CsRbSnBr₆ in F4̄3m by PET-OMat-S (machine-learned potential) => G_H 3.77 GPa, E_VRH 9.72 GPa, elastic modulus C11 11.41 GPa, elastic modulus C12 5.80 GPa, elastic modulus C44 4.60 GPa, ν_H 0.289
BaPbSn₂F₈, nanosheet, -1.5% equibiaxial in-plane strain by PBE+D3(BJ) => conduction band minimum below the vacuum level 1.67 eV
ordered LiTa₀.₅Nb₀.₅O₃ in R3̄, +1% (0001) biaxial strain by mBJ => electron band mass 0.79 m₀
cubic AlLaO₃ in Pm3̄m, +3% uniaxial strain parallel to [110] by r²SCAN+D3(BJ)-ATM+SOC => average volume per atom 11.0 Å3/atom [observed: unstrained AlLaO3 (Pm-3m): volume = 11.11 Å³/atom (diffraction)]
ordered MoSe₀.₇₅S₁.₂₅ in Cm by GFN1-xTB (tight binding) (remark: doubtful: it relaxed to a cell whose proportions differ from the given one's by over 8%) => electron band mass 0.88 m₀
ordered Ge₀.₅Si₀.₅O₂ in F4̄3m by DFT (PBE) => density ρ 2.374 g/cm3, average nearest-neighbor distance ⟨d_NN⟩ 1.635 Å, lattice constant a 7.724 Å, average Ge-site bond length (4 nearest neighbors) 1.728 Å
beta-quartz germanium oxide by DFT-LDA => electron band mass 0.40 m₀
ordered CdSe₀.₇₅S₀.₂₅ in Pm3̄m, +1% (001) biaxial strain by DFT (PBEsol) => density ρ 6.830 g/cm3, average nearest-neighbor distance ⟨d_NN⟩ 2.764 Å, shortest Cd–X distance (X in the first shell) 2.764 Å, maximum first-shell bond length around cadmium 2.811 Å, out-of-plane strain normal to (001) -0.714 %
MoSeTe in P6̄m2, -0.75% (0001) biaxial strain by PBE+D3(BJ) => lattice constant a 3.358 Å, unit cell dimension c 13.25 Å, density ρ 7.764 g/cm3, average nearest-neighbor distance ⟨d_NN⟩ 2.621 Å, shortest Se–X distance (X in the first shell) 2.545 Å, maximum first-shell bond length around selenium 2.545 Å
HfTi2W3N6 in P3m1 by DFT (r2SCAN) => average volume per atom 10.2 Å3/atom
willemite-II trisilicon tetranitride by PBE+D3(BJ) (remark: doubtful: it includes the strain energy of another functional's geometry) => energy per atom referenced to the Fd3̄m structure -6.22 meV/atom
Ga₆AlAs₆Sb in Cm, under 2 GPa by DFT (PBEsol) => average volume per atom 23.1 Å3/atom
Hf₃MoN₂ in Cc, lattice fixed to that of Hf₃ZrN₂ by DFT-LDA => density of states within about 0.4 eV of the Fermi energy 0.520 states/eV per atom
AsGaSe₂Te in R3m by vdW-DF-C09 (remark: doubtful: it includes the strain energy of another functional's geometry) => E_form -0.21 eV atom⁻¹
CdMnSe2 in Pm by DFT (r2SCAN) => largest on-site spin moment 4.386 Bohr magnetons
ordered PbGe₀.₅Sn₀.₅ in P3m1 by r²SCAN+SOC => density of states within about 0.2 eV of the Fermi energy 0.295 states/eV per atom
cubic perovskite lead metastannate by DFT (PBE) => electron band mass 0.22 m₀
Co₃Fe in C2/m, +2.4% (001) biaxial strain by DFT (PBEsol) => average volume per atom 10.8 Å3/atom
vacancy-ordered double perovskite potassium bromoplatinate, under +3.6% shear between [110] and [001] by DFT (PBE) (remark: doubtful: the differences between the cells may be largely numerical noise or rounding) => electron band mass 0.51 m₀
ordered NbSe₀.₅Te₁.₅ in P3m1 by r²SCAN+D3(BJ) => E_form -0.62 eV atom⁻¹
3C-carborundum, +1% (111) biaxial strain by DFT (PBEsol) => strain energy E_s 3.690 meV/atom, average in-plane stress (tensile positive) 5.676 GPa
ordered Sn₀.₅Si₀.₅O₂ in Cmmm, under 3 GPa by DFT (PBEsol) => average volume per atom 9.8 Å3/atom
InBP₂ in P4̄m2 by hybrid DFT (HSE06) => theoretical bandgap 0.88 eV
MnCu₂V₂O₈ in P1̄ by PBE+U => magnetic moment 0.00 μ_B/atom
RhCuAl₄ in I422, under uniaxial strain of +2% in the [001] direction, other dimensions fixed by PET-OMAD-S (machine-learned potential) => strain energy E_s 3.079 meV/atom, stress along the uniaxial loading direction (positive for tension) 3.174 GPa
elpasolite Rb₂KVF₆, -3.6% uniaxial strain parallel to [111] by DFT (PBEsol) => average volume per atom 17.2 Å3/atom [observed: unstrained Rb2KVF6 (Fm-3m): volume = 17.36 Å³/atom (diffraction)]
Sc₃Ga₂AlN₆ in Cm, +1.6% biaxial strain in (100), no Poisson relaxation by DFT (PBE) => wavenumber of the lowest-lying optical phonon at the Brillouin zone centre (negative if imaginary) 111.1 cm-1, relative permittivity ε_r (electronic contribution, averaged over directions) 6.428, static refractive index n(0) averaged over directions 2.535
InGaSeTe in Ima2, -1.2% biaxial strain in the (001) plane by DFT (r2SCAN) => strain energy E_s 1.491 meV/atom, average in-plane stress (tensile positive) -0.643 GPa
CuSn₄ in Ccce, +2% (001) biaxial strain by RPBE => average volume per atom 26.4 Å3/atom
indium(II) sulfide (InS), nanosheet, uniaxial ΔL/L_0 = +1.6% along the in-plane direction orthogonal to a shortest lattice vector by PET-OMAD-S+D3(BJ) (machine-learned potential) => strain energy E_s 1.282 meV/atom, uniaxial membrane stress (negative in compression) 0.822 N/m
NbSiC₂ in P3m1, P3m1 atomic arrangement with 25% mixed pairs by DFT (r2SCAN) => theoretical bandgap 0.00 eV
PdPtSe₂S₂, nanosheet, uniaxial strain ε_xx = +0.75%, x ∥ shortest lattice vector by SCAN => theoretical bandgap 1.45 eV